Simulation summary

Within HSE06 hybrid DFT, Sr3Nb3Mo4S14F3 [No. 174] is found to have a calculated band gap Eg of 1.55 eV. Within HSE06 hybrid DFT, Ru2OsAl6 [No. 21] is found to have a formation energy per atom of -0.81 eV per atom. Ta2C [No. 166] was studied in r2SCAN+D4, where its magnetic moment per atom equals 0.00 μ_B/atom. La2MgO4 [No. 64] was studied in HSE06 hybrid DFT, where its calculated direct gap Eg^dir equals 4.67 eV and its calculated electronic band gap Eg with SOC included equals 4.64 eV. Co4Ni3Cu [No. 139] was studied in r2SCAN meta-GGA, where its crystallographic density Dx equals 9.15 g/cm³, its E_hull (compound itself excluded from the hull) equals 70 meV per atom, its crystal binding energy relative to isolated atoms equals 4.55 eV per atom and its density of states at the Fermi energy equals 0.86 per eV per atom. InGaP2 [No. 156] was studied in r2SCAN meta-GGA, where its shear modulus μ equals 42 GPa and its elastic modulus equals 107 GPa. Within r2SCAN meta-GGA, full-Heusler Co2MnSi is found to have a mean atomic volume of 10.9 A^3/atom. As measured, it has a volume of 11.09 Å³/atom (diffraction). Within r2SCAN meta-GGA, Rh3GaBi2 [No. 189] is found to have a mean atomic volume of 20.2 A^3/atom.